{"formula": "Be1 S2 Zn1", "sg": "P-4m2, No. 115", "case": "uniaxially strained by -1.2% along [001]", "xc": "LDA (VWN)", "remark": "doubtful", "CBM effective mass [m_e]": 0.40}
{"formula": "Al1 C2 Nb1", "sg": "P3m1, No. 156", "xc": "PBEsol", "formation energy from the elements [eV atom⁻¹]": 0.04}
{"formula": "rock-salt calcium oxide", "case": "uniaxially strained by +3% along [001]", "xc": "PBEsol", "E_strain [meV atom⁻¹]": 6.748, "σ (uniaxial, tension positive) [GPa]": 5.086}
{"formula": "hcp cadmium", "xc": "PBEsol", "remark": "doubtful: the k-mesh, or the interpolation on it, may be too coarse", "volume per atom [A^3/atom]": 20.8, "measured": "volume 21.59 Å³/atom (diffraction)"}
{"formula": "rock-salt calcium sulfide", "sg": "Fm-3m, No. 225", "case": "+2.4% (001) biaxial strain, out-of-plane dimension fixed", "xc": "LDA", "E_strain [meV atom⁻¹]": 12.96, "mean biaxial stress (tension positive) [GPa]": 3.721}
{"formula": "Lu", "sg": "P63/mmc", "case": "+3% biaxial strain in the (0001) plane", "xc": "r²SCAN", "electronic density of states near the Fermi level (within about 0.2 eV) [states/eV per atom]": 1.645, "Fermi-surface average of vF [10⁵ m/s]": 3.068, "ħω_p (directional average) [eV]": 4.043, "ab-plane unscreened plasma frequency [eV]": 3.491, "intraband plasma frequency ωp (E ∥ c) [eV]": 4.968, "orientation-averaged ρλ product [10⁻¹⁶ Ω m²]": 10.43}
{"formula": "BAlN2", "sg": "P3m1", "xc": "PBEsol", "CBM effective mass [m_e]": 0.49}
{"formula": "zinc-blende gallium antimonide", "sg": "F-43m, No. 216", "case": "(001) plane strained biaxially by -2.4%", "xc": "PET-OMAD-S (machine-learned potential)", "volume per atom [A^3/atom]": 27.8}
{"formula": "Al1 Cu1", "sg": "P6_3/mmc, No. 194", "xc": "PBEsol", "remark": "without LO-TO splitting", "highest phonon wavenumber at q = 0 (without LO–TO splitting) [cm⁻¹]": 288}
{"formula": "Ge2 Ru1", "sg": "I4/mmm, No. 139", "xc": "PBEsol", "remark": "doubtful: the cell is unstable against strain in DFT", "C11 [GPa]": 162.5, "C12 [GPa]": 204.2, "C13 [GPa]": 121.9, "C33 [GPa]": 192.4, "C44 [GPa]": 57.77}
{"formula": "Cd2 Hg1 Se3", "sg": "I-4m2, No. 119", "xc": "mBJ", "CBM effective mass [m_e]": 0.13}
{"formula": "Be1 S4 Zn3", "sg": "P-43m, No. 215", "xc": "PBEsol", "volume per atom [A^3/atom]": 17.9}